[r2SCAN] spinel CuRh₂Se₄: V/N = 19.5 Å³/atom
[r2SCAN] monoclinic cerium tantalate: V/N = 13.4 Å³/atom [lab value: volume = 13.36 Å³/atom (diffraction)]
[r2SCAN] ZnAlAsSe (space group Pmm2): V/N = 22.8 Å³/atom
[HSEsol] Mg₈Cd₂₃SiSe₃₂ (space group No. 111): V/N = 27.4 Å³/atom